First-principles data

crystal & space group & system & theory & remark & result & experiment \\
\hline
Nb6NiCu & Pm-3 & - & SevenNet-l3i5 (machine-learned potential) & - & mean atomic volume 17 A^3/atom & - \\
rhombohedral V2TaC2 & #166 & +1.6% biaxial strain parallel to (11-20), zero out-of-plane strain & BEEF-vdW & - & density of electronic states g(E) within roughly 0.2 eV on either side of the Fermi level 0.579 states/eV per atom & - \\
trigonal Tl2Se & #164 & fixed In2Se cell & PBEsol & - & elastic constant C33 64.55 GPa; elastic constant C44 33.68 GPa; Poisson's ratio from the Hill-averaged bulk and shear moduli 0.353; polycrystalline longitudinal elastic wave velocity vl 2.482 km/s; transverse wave speed cT in a polycrystalline solid 1.183 km/s; θD^el 133.3 K & - \\
tetragonal SnZnTi6 & #123 & +0.75% biaxial strain parallel to (001) & r²SCAN & - & ε⊥ (normal to the (001) plane) -0.845 % & - \\
orthorhombic TaTiCrC3 & #44 & - & r²SCAN & - & mean atomic volume 10 A^3/atom & - \\
trigonal SrAs2O6 & #162 & at p = 7.5 GPa & LDA & - & calculated E_gap 4.0 eV & - \\
pyrite-type PbO2 & - & +1% biaxial strain parallel to (001) & mBEEF & - & mean atomic volume 13 A^3/atom & unstrained PbO2 (P42/mnm): volume 13.88 Å³/atom (diffraction) \\
cubic AlAuPtSc & #216 & - & PBEsol & - & elastic constant C44 15.38 GPa; Poisson's ratio from the Hill-averaged bulk and shear moduli 0.450; polycrystalline longitudinal elastic wave velocity vl 3.840 km/s; transverse wave speed cT in a polycrystalline solid 1.155 km/s; θD^el 153.9 K & - \\
monoclinic ReZr2Te6 & #12 & - & HSE06 & doubtful & spin polarisation in the vicinity of the Fermi level -37.81 %; highest spin magnetic moment among all atomic sites 1.766 μB & - \\
hexagonal In2CN2O2 & #194 & - & HSE06 & doubtful: it includes the strain energy of another functional's geometry & formation enthalpy -0.7 eV atom⁻¹ & - \\
monoclinic PbCa2SrTe4 & #10 & - & PBEsol & - & K0 40 GPa & - \\
trigonal MnS2 & #164 & - & LDA & - & orbital magnetic moment μL of the most magnetic species -0.001 μB & - \\